Computed values

| formula | symmetry | system | method | bulk modulus [GPa] | observed |
|---|---|---|---|---|---|
| V₃OS | Cmcm, no. 63 | - | PBE | 216 | - |
| Rb₂Cd₅In₃O₁₀ | Pm, no. 6 | - | r2SCAN | 117 | - |
| ScMg₅Au₄ | R-3m, no. 166 | - | r2SCAN | 78 | - |
| LiBiF₆ | R-3, no. 148 | - | r²SCAN+rVV10 | 28 | - |
| NaGaB₂O₅ | Cc, no. 9 | - | r2SCAN | 28 | - |
| EuRe₂B₆ | Immm, no. 71 | - | PBE | 246 | - |
| B2 TiCo | Pm-3m, no. 221 | no spin | r2SCAN | 195 | TiCo (Pm-3m): bulk modulus 154 GPa |
| ScNbIn2 | P4/mmm | - | r2SCAN | 100 | - |